Crystal, Symmetry, System, measured, Theory, Remark, Result
Be3 S5 Zn2, "R3m, #160", -, -, r²SCAN+rVV10, -, volume 16 Å³/atom
15R-ZnS, -, (0001) in-plane biaxial strain of +3%, unstrained ZnS (F-43m): highest zone-centre phonon = 276.9 cm⁻¹ (inelastic neutron scattering at room temperature), DFT-PBEsol, without LO-TO splitting, top optical phonon 328 cm-1
Sr6ZrO8, Fm-3m, at 8 GPa, -, PET-OMat-S+D3(BJ) (machine-learned potential), -, mean lattice thermal conductivity at 300 K 8.699 W/(m K); mean lattice thermal conductivity at 300 K with a single isotope of each element 8.740 W/(m K)
β-Co2As2O7, -, -, -, DFT-PBEsol, doubtful: it relaxed to a cell whose proportions differ from the given one's by over 8%, bulk modulus 140 GPa